1. LiAu$_2$SbS$_4$ (I$\bar{4}$): WC computed bandgap energy 0.00 eV
2. CaZn$_3$SeTe$_3$ (R3m), under an applied pressure of 2 GPa: HSE06 computed bandgap energy 2.39 eV
3. fergusonite YNbO4 (C2/c): evGW0@r²SCAN computed bandgap energy 5.73 eV; vs experiment: optical gap 4.4 eV (luminescence excitation spectrum)
4. Rb$_3$BAs$_2$ (C2/c), under an applied pressure of 1.5 GPa: PBEsol0 computed bandgap energy 2.93 eV
5. Rb$_2$MoO$_2$S$_2$ (C2/c): r2SCAN computed bandgap energy 2.44 eV
6. In$_2$SeBr$_4$ (I4/mmm): PBEsol computed bandgap energy 0.70 eV
7. CaYS$_2$ (P6$_3$/mmc): MS2 computed bandgap energy 0.00 eV
8. FeSeS (Pmn2$_1$): r2SCAN computed bandgap energy 0.97 eV
9. WTe$_2$O$_8$ (P$\bar{3}$m1): r²SCAN+rVV10 computed bandgap energy 0.00 eV
10. FeCo$_5$ (P$\bar{6}$2m): HISS (remark: doubtful: the cell isn't fully relaxed) computed bandgap energy 0.00 eV
11. Be2Zn4Se4STe (P1): LDA computed bandgap energy 1.50 eV
12. IrSF (P3m1), under an applied pressure of 2 GPa: evGW0@r²SCAN computed bandgap energy 2.50 eV
13. Al$_5$N$_4$As (I$\bar{4}$m2): HSE06 computed bandgap energy 0.00 eV
14. BaCu$_2$HfS$_4$ (I222), uniaxial [100] strain of +1.2%: WC computed bandgap energy 1.35 eV
15. ZnSi$_3$ (P$\bar{6}$m2): HSE06 computed bandgap energy 0.00 eV
16. beryllia (BeO) (P6$_3$/m): r2SCAN computed bandgap energy 7.04 eV; vs experiment: BeO (P63mc): band gap 10.6 eV
17. SbAsO$_4$ (I4$_1$/a): SCAN+rVV10 computed bandgap energy 2.48 eV
18. Ga$_3$Al$_3$TeSe$_2$S$_3$ (P31m): r²SCAN+D3(BJ) computed bandgap energy 1.66 eV
19. MgHfCuZn (F$\bar{4}$3m): rev-vdW-DF2 computed bandgap energy 0.00 eV
20. LuCoIrGe2 (lutetium cobalt iridium germanide) (I-4m2): PBEsol computed bandgap energy 0.00 eV
21. MgHfNiPd (Cmm2): HSE06 computed bandgap energy 0.00 eV
22. cadmium gallate (CdGa$_2$O$_4$) (Imma): HSE06 computed bandgap energy 2.46 eV; vs experiment: CdGa2O4 (Fd-3m): band gap 3.5 eV (powder, diffuse reflectance)
23. SnCdSeTe (Pmc21): HSE06 computed bandgap energy 0.00 eV
24. RaSrSeTe (R3m): DD-r²SCANH computed bandgap energy 3.21 eV
25. GaAlB$_3$N$_5$ (R3m), under an applied pressure of 20 GPa: HSE06 computed bandgap energy 3.40 eV
26. ordered Sn$_{0.5}$Ge$_{0.5}$Se$_2$ (C2), uniaxial [100] strain of -3%: PBEsol computed bandgap energy 1.09 eV
27. MgTe (Fm-3m): PBEsol+SOC (remark: doubtful: the gap is so narrow that the bands may be crossed or inverted) computed bandgap energy 0.11 eV; vs experiment: MgTe (phase not stated): band gap 3.49 eV
28. V$_2$CuS$_4$ (Imm2): HSE06 computed bandgap energy 0.00 eV; vs experiment: V2CuS4 (spinel, Fd-3m): band gap 0 eV (a metal, no gap)
29. VGeSb (I4mm), at the lattice parameters of VGeAs: HSE06 computed bandgap energy 0.00 eV
30. Ir$_2$PtNiAl$_2$ (P4mm): vdW-DF3-opt1 computed bandgap energy 0.00 eV
31. Rb$_2$AuI (Fm$\bar{3}$m): HSE06 computed bandgap energy 3.33 eV
32. BaSrTiSe$_4$ (P2$_1$/m): r2SCAN computed bandgap energy 2.09 eV